CoPt2Ni in Pmmm by LDA → density of states within about 0.2 eV of the Fermi level 1.223 states/eV per atom, mean Fermi velocity 2.962 10⁵ m/s, spin polarisation near the Fermi level -52.63 %, largest spin moment on one atom 1.886 μB
RuCo$_{5}$ in P2/m, uniaxial strain ε = +1% along [010] by PBE → density of states within about 0.2 eV of the Fermi level 1.416 states/eV per atom, spin polarisation near the Fermi level -43.84 %, largest spin moment on one atom 1.747 μB, energy relative to the unstrained cell 0.948 meV/atom, uniaxial stress, positive in tension 2.570 GPa
SnSi$_{4}$C$_{5}$ in P3m1, (0001) biaxial strain, ε$_{∥}$ = -3.6%, ε$_{⊥}$ = 0 by PET-OMat-S (machine-learned potential) (remark: without LO-TO splitting) → highest zone-center phonon frequency 946 cm⁻¹
HfWN$_{2}$ in P$\bar{6}$m2 by LAK → density of states within about 0.2 eV of the Fermi level 0.299 states/eV per atom
InScO$_{3}$ in P6$_{3}$/mmc by PBEsol → volume 12.8 Å³ per atom
Mg$_{3}$Cd$_{5}$Te$_{8}$ in Amm2, Amm2 site ordering, fraction of unlike pairs = 54% by PBE → mean electron effective mass 0.11 electron masses
In2O3 in Fdd2 by PBEsol → volume 12.3 Å³ per atom [lab value: In2O3 (R-3c): volume 12.61 Å³/atom (diffraction)]
PbRb2PBr in Cmmm by PBE → formation energy -0.58 eV per atom
LaYSc2O6 in I-42m, +1.5% biaxial strain in the (110) plane by MACE-MPA-0 (machine-learned potential) → energy relative to the unstrained cell 6.126 meV/atom, mean in-plane stress, positive in tension 4.843 GPa
HfZr2SiO8 in C222 by PBEsol → volume 12.6 Å³ per atom
K$_{2}$AuPCl$_{6}$ in Fm$\bar{3}$m by r2SCAN → volume 25.7 Å³ per atom
Ag$_{6}$CS in P$\bar{6}$m2, at the lattice parameters of Na$_{6}$CS by PBEsol → density of states within about 0.2 eV of the Fermi level 0.323 states/eV per atom
Cu$_{2}$InAlO$_{4}$ in P2/m by PBE → mean electron effective mass 0.58 electron masses
ZnSeO3 in Pbca, +2.25% uniaxial strain along [100] by PET-OMat-S (machine-learned potential) → volume 14.5 Å³ per atom [lab value: unstrained ZnSeO3 (Pbca): volume 13.40 Å³/atom (diffraction)]
Zn$_{2}$GeSiN$_{4}$ in Pc, (100) plane strained biaxially by +0.5% by HSE06@PBE → computed smallest direct gap 3.843 eV
Sn3Si5 in P-43m, -1.2% uniaxial strain along [111] by GFN1-xTB (tight binding) → energy relative to the unstrained cell 0.936 meV/atom, uniaxial stress, positive in tension -0.979 GPa
Fe$_{3}$Co$_{3}$S$_{8}$ in R$\bar{3}$m by SevenNet-0 (machine-learned potential) → shear modulus (Hill average) 32.90 GPa, Young's modulus (Hill average) 90.66 GPa, elastic constant C11 156.9 GPa, elastic constant C12 96.02 GPa, elastic constant C13 109.3 GPa, elastic constant C33 176.0 GPa
CuAlW$_{2}$O$_{8}$ in P2 by GW (G₀W₀@PBEsol) → computed band gap 1.20 eV
LiNbS$_{3}$ in R$\bar{3}$c by MACE-MPA-0 (machine-learned potential) → lowest optical phonon at the zone centre (negative if imaginary) -142.7 cm⁻¹
TiCuAl$_{2}$ in P4/mmm, at the lattice parameters of CoCuAl$_{2}$ by PBEsol → density of states within about 0.2 eV of the Fermi level 0.398 states/eV per atom, mean Fermi velocity 5.249 10⁵ m/s, shear modulus (Hill average) 90.91 GPa, Young's modulus (Hill average) 241.3 GPa, elastic constant C11 386.4 GPa, elastic constant C12 66.96 GPa
hexagonal close-packed ruthenium metal by optB88-vdW → volume 14.0 Å³ per atom [lab value: volume 13.55 Å³/atom (diffraction)]
Cu$_{2}$NiSn in Amm2, (001) plane strained biaxially by -2% by WC → density of states within about 0.2 eV of the Fermi level 0.443 states/eV per atom
KPS3 in C2/m by rev-vdW-DF2 (remark: doubtful) → mean electron effective mass 1.70 electron masses
Si3SnC2 in P321 by r2SCAN → lattice constant a 5.960 Å, lattice constant c 5.716 Å, density 4.287 g/cm³, mean distance to the nearest neighbour 1.923 Å